Task: estimate the PBE result for silicon(IV) oxide (I4_1/amd, no. 141) (under uniaxial strain of -0.8% in the [100] direction).
Answer: lowest optical phonon at the zone centre (negative if imaginary) 332.9 cm⁻¹

Task: estimate the SevenNet-l3i5 (machine-learned potential) result for LaGe2TaO6 (P4/mmm, no. 123).
Answer: volume 15.7 Å³/atom

Task: estimate the PBE result for CdZnSe2 (P3m1, no. 156) (biaxially strained by -0.5% in the (0001) plane).
Answer: theoretical band gap 0.64 eV
Experiment gives unstrained CdZnSe2 (alloy, F-43m) a band gap of 2.1 eV (experimental value quoted from Adachi's 2009 compilation).

Task: estimate the LDA result for a sheet of TiZrSe2Te2.
Answer: theoretical band gap 0.00 eV

Task: estimate the SevenNet-l3i5 (machine-learned potential) result for In2PAs (P-4m2, no. 115).
Answer: energy of formation -0.24 eV/atom

Task: estimate the MACE-MPA-0+D3(BJ) (machine-learned potential) result for K8Te3Se (Pm-3m, no. 221) (remark: without LO-TO splitting).
Answer: top optical phonon 137 cm-1

Task: estimate the SCAN result for ReSTe (R3m) (remark: doubtful: it includes the strain energy of another functional's geometry).
Answer: energy of formation 0.00 eV/atom

Task: estimate the PBE result for GeSi5 (P3m1) (-1% uniaxial strain along [0001]).
Answer: lattice constant a 3.905 Å, lattice constant c 18.87 Å, density 2.840 g/cm³, mean distance to the nearest neighbour 2.363 Å, shortest distance from Si to its first shell of neighbours 2.348 Å and longest distance from Si to its first shell of neighbours 2.408 Å

Task: estimate the r2SCAN result for hexagonal diamond elemental silicon (-2.25% equibiaxial strain in (0001), other strain components zero).
Answer: energy relative to the unstrained cell 16.99 meV/atom and mean in-plane stress, positive in tension -6.253 GPa

Q: What does PET-MAD-S 1.6 (machine-learned potential) give for Pb2SnMg2S5 (R3m, no. 160)?
A: The lowest optical phonon at the zone centre (negative if imaginary) is 35.54 cm⁻¹.

Q: What does LDA give for trilithium arsenide (P6_3/mmc, no. 194) (same cell size and shape as Li3Sb)?
A: The bulk modulus is 17 GPa.

Task: estimate the rSCAN result for half-Heusler NiZnSb (under uniaxial strain of +1.5% in the [111] direction).
Answer: theoretical band gap 0.00 eV